Computed values

## cubic CsI, neutral I monovacancy, 32-atom host supercell
HSEsol results
calculated widest DOS gap near the Fermi level EF: 3.645 eV
calculated highest occupied to lowest unoccupied eigenvalue gap: 0.351 eV
M_tot per cell: 1 μ_B
largest on-site spin moment: 0.005 μ_B
measured: undoped CsI (Pm-3m): band gap = 6.1 eV (300 K, Tl-activated scintillator)

## Au [Fm-3m], (111) surface, 21.6 Å film
DFT (PBE) results
work function φ: 5.2 eV
measured: work function = 5.31 eV (fcc, (111) face)

## KAlF4(100) [I-4m2], 11.0 Å slab
DFT (PBE) results
mean distance to the closest neighbouring atom: 1.877 angstrom
height difference between the highest and lowest nuclei in the film: 10.19 angstrom
smallest interatomic separation: 1.681 angstrom

## 1T-SnSSe, two-dimensional (2D) nanosheet, 2 layers thick
HSE06@PBE results
calculated direct gap Eg,dir: 1.880 eV

## Sc3Pb(100) [I4/mmm], 6.5 Å slab
DFT (PBEsol) results
surface energy γ: 1.2 J/m²

## ordered KCl0.5I0.5(11-20) [R-3m], 6.8 Å slab
WC results
valence band maximum below the vacuum level: 4.9 eV

## K2NaCl3 [P-3m1], neutral K vacancy, 24-atom cell
DFT (PBE) results
calculated widest DOS gap near the Fermi level EF: 5.081 eV
calculated highest occupied to lowest unoccupied eigenvalue gap: 0.000 eV

## SnGe3 [R3m], (11-20) surface, 6.3 Å film, hydrogen-capped
DFT (PBEsol) results
calculated direct gap Eg,dir: 1.376 eV

## BaSeS [Cc]
SevenNet-0+D3(BJ) (machine-learned potential) results
incompressibility: 33 GPa

## Si2CGe [Pmn21], (100) surface, 6.8 Å film
DFT (LDA) results
valence band maximum below the vacuum level: 4.9 eV

## ordered Mg0.5Cd0.5SO4 [Amm2]
HSE06@PBE results
calculated band gap: 5.8 eV

## ordered In0.4Ga0.6As(11-20) [R3m], 4.1 Å slab
DFT (PBEsol) results
valence band maximum below the vacuum level: 5.2 eV

## HfO2 [Pca2_1]
DFT (r2SCAN) results
average volume per atom: 11 Å³ per atom
measured: HfO2 (P21/c): volume = 11.53 Å³/atom (diffraction)

## CuAuSn(001) [I4/mmm], 6.5 Å slab
DFT (PBEsol) results
surface energy γ: 0.9 J/m²

## LiBaF3 [Pm-3m], neutral Ba monovacancy, relative to the pure elements, supercell of 40 atoms
DFT (PBE) results
formation energy: 12.4 eV

## Ca3SnTa4O14 [R-3m]
DFT (LDA) results
remark: doubtful: it includes the strain energy of another functional's geometry
enthalpy of formation: -3.2 eV atom⁻¹

## hafnon (HfSiO4), (110) face, 4.6 Å slab
PET-OMat-S (machine-learned potential) results
surface energy γ: 1.2 J/m²

## Na2FeCoF6 [C2/m]
PW91 results
largest on-site spin moment: 3.672 μ_B

## Tl6Al2Ga4S3Se9 [Cm]
PBE+D3(BJ) results
energy of mixing ΔE_mix (reference states: Tl2Ga2SSe3 and Tl2Al2SSe3, both in space group P3m1): -4.128 meV/atom

## ordered Ba0.5Ca0.5Pd2As2 [I4/mmm]
DFT (r2SCAN) results
density: 7.250 g cm⁻³
mean distance to the closest neighbouring atom: 2.719 angstrom
lattice parameter a: 6.097 angstrom
unit-cell parameter c: 11.12 angstrom
mean bond length at the Ba site for 16-fold coordination: 3.436 angstrom
mean bond length at the Ca site for 16-fold coordination: 3.436 angstrom

## rock-salt TaC [Fm-3m]
DFT (PBEsol) results
lattice parameter a: 4.439 angstrom
measured: a = 4.455 Å (rock-salt (B1), most probable value of several determinations)

## BaGa2As2(010) [P2_1/c], 5.1 Å slab
PBE0@PBE results
conduction band minimum below the vacuum level: 2.1 eV

## MnP-type PtGe [Pnma]
LDA (VWN) results
density of states within about 0.4 eV of the Fermi energy: 0.274 states/eV per atom

## BaNCSCl(010) [P2_1/m], 11.4 Å slab
HSE06@PBE results
valence band maximum below the vacuum level: 6.3 eV